Calculated properties

FeCoPtNi (Pmmm), +1% biaxial strain in the (001) plane by LDA => net magnetic moment 1.36 μB per atom [measured: unstrained Fe0.25Co0.25Ni0.25Pt0.25 (alloy, Fm-3m): saturation moment per atom 1.464 μB (magnetization isotherm at 50 K)]